Calculated properties

DFT (PBEsol) run on Cr3Si-type Mo3Si finished: density of electronic states g(E) within roughly 0.2 eV on either side of the Fermi level = 0.494 states/eV per atom
PET-OMat-S+D3(BJ) (machine-learned potential) run on MoSSe [P63mc] finished: lowest optical phonon frequency at Γ (imaginary shown as negative) = 27.36 cm⁻¹
PET-OMat-S (machine-learned potential) run on GaB2N2P [P3m1, #156], at 15 gigapascals (remark: without LO-TO splitting) finished: maximum zone-center phonon frequency (no LO-TO splitting) = 1131 cm⁻¹
DFT (PBE) run on YFeNi4Se8 [F-43m, #216], at 4.5 gigapascals finished: lattice parameter along the a axis = 10.31 Å, calculated density = 6.133 g/cm^3, mean NN distance = 2.422 Å, shortest Fe nearest-neighbour distance = 2.406 Å, maximum first-shell bond length around iron = 2.406 Å, change in cell volume = -5.734 %
DFT (LDA) run on MnFePtNi [Pmmm], -1.2% biaxial strain in the (001) plane finished: net magnetic moment μ = 0.00 μ_B/atom
DFT (PBEsol) run on RuIr [R-3m, #166] finished: atomic volume = 13.7 Å^3/atom
PBE+D3(BJ) run on GaSb3Se3Te3 [P3m1, #156] finished: calculated density = 6.047 g/cm^3, mean NN distance = 2.796 Å, lattice parameter along the a axis = 4.154 Å, unit-cell parameter c = 19.38 Å, mean Ga-site bond distance (CN = 6) = 3.123 Å
DFT (PBE) run on CsRbSnBr3I3 [C2] finished: atomic volume = 42.0 Å^3/atom
DFT (PBEsol) run on NiFe [R-3m, #166], ε_[11-20] = +1%, uniaxial finished: atomic volume = 10.8 Å^3/atom; vs measured: unstrained NiFe (P4/mmm): volume 11.49 Å³/atom (diffraction)
GW (G0W0@PBE) run on ordered Mg0.5Cd0.5S [R-3m, #166] finished: calculated band gap = 2.43 eV
DFT (PBEsol) run on zinc-blende HgS (remark: doubtful) finished: atomic volume = 25.5 Å^3/atom; vs measured: volume 25.05 Å³/atom (diffraction)
DFT (LDA) run on ordered PbZr0.5Ti0.5O3 [Pmm2, #25] finished: calculated band gap = 2.17 eV
HSE06@PBE run on ZnSe [F-43m, #216], in the ZnS lattice finished: calculated band gap = 3.14 eV; vs measured: unstrained ZnSe (hexagonal, P63mc): band gap 2.79 eV
hybrid DFT (HSE06) run on Si6Ge5Sn [P3m1, #156] (remark: doubtful: the step to a band edge, which was taken from another method's bands, may not hold here) finished: calculated smallest direct gap = 0.841 eV
SevenNet-l3i5+D3(BJ) (machine-learned potential) run on ordered Hf0.5Zr0.5O2 [P21/c, #14] finished: Hill shear modulus = 89.92 GPa, Hill-averaged Young's modulus = 236.1 GPa, relative energy vs. the Pmmn polymorph = 16.91 meV per atom, Poisson's ratio from the Hill-averaged bulk and shear moduli = 0.313, polycrystalline longitudinal sound velocity = 6.780 km/s, polycrystalline transverse sound velocity = 3.537 km/s
DFT (PBE) run on ordered Sc0.75Al0.25N [Pm, #6], ε_[100] = +3%, uniaxial finished: atomic volume = 13.0 Å^3/atom